Calculated properties

HSE06 gives ordered Rb1.5Na0.5RuO4 (space group P-3m1, No. 164) a calculated smallest direct gap of 2.63 eV.

r²SCAN+rVV10 gives LaP3O9·3H2O (space group P-6, No. 174) a formation energy per atom of -2.07 eV per atom.

r2SCAN predicts that LiSSb (space group P4/nmm, No. 129) has a magnetic moment per atom of 0.00 Bohr magnetons per atom.

r2SCAN gives Co3P4Y2 (space group Cmce, No. 64) a crystallographic density Dx of 6.04 g/cm³, an energy relative to competing phases of 232 meV per atom, a cohesive energy of 4.86 eV per atom and a total DOS at the Fermi energy of 0.31 per eV per atom.

AFQMC on cohesion (with the RPA's size correction) gives antifluorite sodium oxide a cohesive energy from auxiliary-field quantum Monte Carlo of 3.06 eV per atom and a correlation share of E_coh of 46 %. When it is measured, the cohesive energy is 3.03 eV per atom (heats of formation).

HSE06 gives KNaSe3 (space group Cmc2_1, No. 36) a calculated smallest direct gap of 1.55 eV and a calculated E_gap with SO coupling of 1.39 eV.

r²SCAN+rVV10 gives AsKZn (space group P6_3/mmc, No. 194) a bulk elastic modulus of 38 GPa.

PBEsol+DMFT at 600 K with a fixed double counting predicts that Mg2RuGa3 (space group P63/mmc) has a magnetic-ion contribution to the states at the poorer edge of the DMFT gap (0 if there is no gap or a wide band sets it) of 0.00 %.

r2SCAN predicts that AuCuSn (space group I4/mmm, No. 139) has a formation energy per atom of -0.06 eV per atom.

derived from G0W0@HSE06 gives wurtzite GaAs (space group P63mc) a G₀W₀ quasiparticle gap opening relative to HSE06 of 0.29 eV.

r2SCAN gives ScIr2O6 (space group P42/mnm) (remark: the magnetic order is undecided) a magnetic moment per atom of 0.00 Bohr magnetons per atom.

r2SCAN predicts that a (011) slab of HfMoNb2 (space group Immm, No. 71) has an E_surf of 2.41 J m-2.

HSE06 predicts that tetradymite Bi2STe2 has a calculated band gap of 0.66 eV. In experiments on it, the band gap is 0.22 eV (polycrystal, from the Seebeck coefficient against temperature).

the RPA on the spins' coupling (on r²SCAN+U's orbitals) gives Fe5Li5Ni2O12 (space group P2/m, No. 10) a RPA ferromagnetic stabilization energy of -31 meV per magnetic atom.

r2SCAN predicts that FeLi3O7Si2 (space group P6_3, No. 173) has a calculated band gap of 2.16 eV.

r2SCAN gives a (01-15) slab of B2Ca3Ni7 (space group R-3m, No. 166) (spin-unpolarized) (remark: perhaps lowered by a distortion) an E_surf of 1.45 J m-2.

r²SCAN+U gives Ba2F6Mn (space group P-3m1, No. 164) a formation energy per atom of -3.77 eV per atom.

r2SCAN predicts that Mn2Zr (space group P6_3/mmc, No. 194) has a modulus of elasticity in shear of 79 GPa and an elastic modulus (E) of 182 GPa.

the RPA on formation and cohesion (on r²SCAN's orbitals) gives CaLi2Se4Si (space group I-42m, No. 121) an atomisation energy per atom within the random phase approximation (RPA) of 3.63 eV per atom and a compound formation energy from RPA total energies of -1.33 eV per atom.

r2SCAN gives Cu4MnSe4 (space group I-42m) an atomic volume of 19.4 Å3/atom.

r2SCAN predicts that BaMgO6Sn2 (space group P4/mmm, No. 123) has a crystallographic density Dx of 6.17 g/cm³, an energy relative to competing phases of 333 meV per atom and a cohesive energy of 4.76 eV per atom.

the RPA on a second structure type (on r²SCAN's orbitals) predicts that villiaumite (sodium fluoride) has a ΔE_RPA (zinc blende − this structure) of 112 meV per atom.

r2SCAN predicts that ScTi3N4 (space group R-3m) has an atomic volume of 9.9 Å3/atom.

r2SCAN predicts that Zn2HfO4 (space group P4322) has a modulus of elasticity in shear of 60 GPa and an elastic modulus (E) of 161 GPa.

r2SCAN gives gamma-titanium aluminide (space group P4/mmm, No. 123) an atomic volume of 16.1 Å3/atom.

r2SCAN predicts that a (10-14) slab of α-ferric oxide (space group R-3c, No. 167) has an E_surf of 1.43 J m-2. When Fe2O3 (haematite, R-3c) is measured, the mean surface energy is 1.357 J/m² (surface free energy in vacuo).

r²SCAN+U gives Li2VSiO5 (space group P4/nmm) an atomic volume of 9.9 Å3/atom. When it is measured, the volume is 9.98 Å³/atom (293 K, diffraction).

r2SCAN predicts that a (210) slab of NaPF6 (sodium hexafluorophosphate) (space group Fm-3m, No. 225) has an E_surf of 0.20 J m-2.

r²SCAN+rVV10 gives ordered CdSn0.5Si0.5P2 (space group I-4, No. 82) a bulk elastic modulus of 76 GPa.

PBEsol+DMFT at 600 K, paramagnetic predicts that CrGa4 (space group Pnnm, No. 58) (double counting: following, bands: pbesol, kelvin: 600) has a charge gap of the paramagnetic DMFT solution of 0.0 eV, a largest long-lived local moment along one axis in paramagnetic DMFT of 3.83 μ_B and a largest DMFT instantaneous local moment m_inst along the spin quantisation axis of 4.013 μ_B.

r²SCAN+rVV10 predicts that Y2NICl2 (space group C2/m) has a calculated band gap of 2.19 eV.

diffusion Monte Carlo on cohesion (with LDA's fixed nodes, against r²SCAN) gives BaSiF6 (barium hexafluorosilicate) (space group R-3m, No. 166) a cohesive energy correction ΔE_coh from diffusion quantum Monte Carlo of 0.05 eV per atom.